DFT results

## Rb2Sn2O3 (R-3m), (0001) plane strained biaxially by -0.5%
DFT-PBE results
cell length a: 6.207 Å
lattice constant c: 15.36 Å
density: 4.437 g/cm3
mean distance to the closest neighbouring atom: 2.374 Å
shortest bond length from O to its first coordination sphere: 2.078 Å
maximum first-shell bond length around oxygen: 2.078 Å
expt.: unstrained Rb2Sn2O3 (R-3m): a = 6.086, c = 15.101 Å (diffraction)

## tetragonal Ruddlesden-Popper Sr3Hf2O7
PW91 results
average electron effective mass: 0.49 m0

## CrFe3V4O16 (C2)
PBE+U results
heat of formation: -2.13 eV/atom

## HgZnSe2 (R-3m)
DFT-PBEsol results
mean density of states in a window of roughly ±0.2 eV centred on E_F: 0.416 states/eV per atom

## ZrNbN2 (I41/amd), (001) plane strained biaxially by +2%
PET-OMAD-S (machine-learned potential) results
strain energy: 16.15 meV/atom
mean in-plane stress σ_∥ (positive = tensile): 11.16 GPa

## Al2PAs (P-4m2), +1.8% shear strain between [100] and [001]
DFT-PBEsol results
calculated band gap E_g: 1.05 eV

## Ba3HfTi2O9 (Cmmm), +2% [100] uniaxial strain
DFT-PBE results
cell length a: 5.890 Å
length of lattice vector b: 17.26 Å
lattice constant c: 4.087 Å
density: 6.636 g/cm3
mean distance to the closest neighbouring atom: 2.182 Å
shortest bond length from Hf to its first coordination sphere: 2.044 Å

## AlPSe3 (R-3)
DFT (LDA) results
remark: doubtful: it includes the strain energy of another functional's geometry
heat of formation: -0.33 eV/atom

## BaSrPb2O6 (Cmmm)
DFT-PBE results
density: 7.671 g/cm3
mean distance to the closest neighbouring atom: 2.297 Å
cell length a: 8.475 Å
length of lattice vector b: 8.519 Å
lattice constant c: 4.409 Å
average Pb-site bond length (6 nearest neighbors): 2.198 Å

## Mn3Ga (Pm-3n)
PET-OMat-S (machine-learned potential) results
V/N: 11.6 Å^3/atom

## PtZn (P63/mmc)
PET-MAD-S 1.6 (machine-learned potential) results
V/N: 16.5 Å^3/atom
expt.: PtZn (P4/mmm): volume = 14.40 Å³/atom (diffraction)

## InGaN2 (Pmn21), +1% [010] uniaxial strain
RPBE results
calculated band gap E_g: 0.43 eV
expt.: In0.5Ga0.5N (alloy, wurtzite, P63mc): band gap = 1.75 eV (film, 295 K, optical absorption)

## Sr2ZnN2 (I4/mmm), (001) plane strained biaxially by -1%
DFT-PBE results
remark: without LO-TO splitting
highest-frequency Γ mode without LO–TO splitting: 631 1/cm

## Fe2PtCo (Cmmm)
EAM (force field) results
G_H: 43.92 GPa
Young's modulus E in the Hill approximation: 121.4 GPa
ν_H: 0.382
longitudinal sound velocity v_l (polycrystalline): 4.245 km/s
aggregate shear-wave velocity V_S: 1.857 km/s
Debye temperature from elastic wave velocities: 273.3 K

## Pb2SnI6 (P-3m1), +1.5% biaxial strain in the (0001) plane
DFT (LDA) results
calculated lowest direct bandgap: 1.768 eV

## FeRu (R-3m)
PET-OMat-S (machine-learned potential) results
remark: not the ground state
incompressibility: 128 GPa

## wurtzite InP (P63mc)
DFT (LDA) results
incompressibility: 71 GPa
expt.: InP (F-43m): bulk modulus = 72.5 GPa

## Zn6S5Se (P3m1), (0001) plane strained biaxially by -2%
DFT-PBE results
average electron effective mass: 0.17 m0

## rock-salt AlN
DFT (LDA) results
calculated band gap E_g: 4.65 eV
expt.: AlN (2H, P63mc): band gap = 6.2 eV (direct)

## NiAs-type AlP, (0001) plane strained biaxially by +1%
DFT (LDA) results
remark: doubtful
mean density of states in a window of roughly ±0.2 eV centred on E_F: 0.151 states/eV per atom
strain energy: 2.214 meV/atom

## MnVO4 (P21/c), (010) plane strained biaxially by +0.8%
MACE-MPA-0 (machine-learned potential) results
V/N: 10.8 Å^3/atom

## FeCo4Ni (P3m1), (0001)-plane biaxial strain: +1%, cell clamped out of plane
DFT-PBEsol results
magnetization M: 1.59 μB/atom

## CrNbS4 (P-6m2), at 6 GPa
revPBE+SOC results
remark: doubtful
mean density of states in a window of roughly ±0.2 eV centred on E_F: 0.454 states/eV per atom

## Pb3Ti2SiO9 (P4/mmm), under 2.5 GPa
DFT-PBEsol results
hole effective mass (harmonic mean over directions): 0.406 m0